Computed values

polar orthorhombic zirconia
functional: SevenNet-l3i5 (machine-learned potential)
atomic volume: 11.8 Å³ per atom
observed: volume 11.28 Å³/atom (diffraction)

orthorhombic Li2SiSSe2 [No. 44]
functional: PET-OMat-S (machine-learned potential)
softest optical mode frequency at q = 0 (negative if unstable): 51.46 cm-1

rhombohedral HfNb4 intermetallic [No. 166]
functional: hybrid DFT (HSE06)
calculated band gap: 0.00 eV

rhombohedral MgZn3S3Se [No. 160]
functional: DFT (LDA)
remark: doubtful: it includes the strain energy of another functional's geometry
E_form: -0.97 eV atom⁻¹

orthorhombic Zr5VNb6 intermetallic [No. 44]
functional: DFT (r2SCAN)
mass per unit volume: 7.521 g cm⁻³
mean NN distance: 2.829 angstrom
cell parameter a: 4.724 angstrom
b lattice parameter: 14.49 angstrom
unit-cell parameter c: 6.868 angstrom
mean bond length at the V site for 8-fold coordination: 2.802 angstrom

trigonal ordered MoS0.5Te1.5 [No. 164]
functional: BEEF-vdW
remark: without LO-TO splitting
maximum zone-center phonon frequency (no LO-TO splitting): 385 cm-1

tetragonal Cu3AuAl4 intermetallic [No. 123]
functional: PET-OMat-S (machine-learned potential)
remark: doubtful: it relaxed to a cell whose proportions differ from the given one's by over 8%
E_form: -0.18 eV atom⁻¹

In2AlAs3 [C2221], on the lattice of In2AlP3
functional: DFT (r2SCAN)
mean NN distance: 2.437 angstrom
mean bond length between the As site and its 4 nearest neighbours: 2.496 angstrom

orthorhombic V6AlZn intermetallic [No. 38]
functional: HISS
calculated band gap: 0.00 eV

tetragonal platinum(II) sulfide [No. 84], +1.5% equibiaxial strain in (001)
functional: hybrid DFT (HSE06)
calculated band gap: 1.20 eV
observed: unstrained PtS (P42/mmc): optical gap 0.8 eV (300 K, direct)

tetragonal Hf2ZnGa intermetallic [No. 123]
functional: DFT (PBEsol)
orientationally averaged ρλ figure of merit: 11.58 10⁻¹⁶ Ω m²
(ρλ)_ab: 8.962 10⁻¹⁶ Ω m²
Hill-averaged Poisson ratio: 0.316
longitudinal sound velocity v_l (polycrystalline): 4.018 km s⁻¹
v_t (polycrystal): 2.083 km s⁻¹
Debye temperature from elastic constants: 267.6 K

orthorhombic nickel disilicide [No. 58]
functional: hybrid DFT (HSE06)
E_form: -0.21 eV atom⁻¹
observed: NiSi2 (Fm-3m): formation enthalpy -92.9 kJ/mol (298 K)

orthorhombic calcium cadmium zinc sulfide CaCdZn2S4 [No. 38]
functional: DFT (PBEsol)
atomic volume: 23.0 Å³ per atom

trigonal yttrium scandium gallium nitride YScGaN3 [No. 156], under uniaxial strain of +0.5% in the [1-100] direction
functional: DFT (r2SCAN)
calculated band gap: 1.20 eV

cubic Na3AgI3Br [No. 221]
functional: hybrid DFT (HSE06)
atomic volume: 31.0 Å³ per atom

monoclinic lead sulfide Pb6S5 [No. 12], -1% equibiaxial strain in (001)
functional: WC
DOS near E_F (about ±0.4 eV): 0.194 states/eV per atom

monoclinic strontium peroxide [No. 15]
functional: HSE06+BSE
E_b (lowest direct exciton): 2.136 eV
refractive index at λ = 589 nm from the Bethe–Salpeter equation: 1.823

K2NiF4-type Rb2ZnF4 [I4/mmm]
functional: hybrid DFT (HSE06)
remark: without LO-TO splitting
maximum zone-center phonon frequency (no LO-TO splitting): 345 cm-1

tetragonal palladium silver silicide Pd5AgSi [No. 123]
functional: PET-OMat-S (machine-learned potential)
bulk modulus B: 141 GPa

Ta2CrMn2Co [C2/m]
functional: vdW-DF-cx
E_form: -0.24 eV atom⁻¹

Nb4C2SiSn [P-6m2], on the lattice of Hf4C2SiSn
functional: hybrid DFT (HSE06)
calculated band gap: 0.00 eV

h-boron nitride [No. 194], +1.5% shear, axes [0001] and [1-100]
functional: r2SCAN+rVV10
softest optical mode frequency at q = 0 (negative if unstable): 52.66 cm-1

tetragonal cadmium oxide [No. 87]
functional: PET-OMAD-S (machine-learned potential)
atomic volume: 19.2 Å³ per atom
observed: CdO (Fm-3m): volume 12.95 Å³/atom (diffraction)

tetragonal tungsten aluminum boride W8AlB3 [No. 89]
functional: DFT (r2SCAN)
mass per unit volume: 16.31 g cm⁻³
mean NN distance: 2.367 angstrom
cell parameter a: 5.715 angstrom
unit-cell parameter c: 4.769 angstrom
mean bond length at the B site for 10-fold coordination: 2.409 angstrom
mean bond length at the Al site for 10-fold coordination: 2.495 angstrom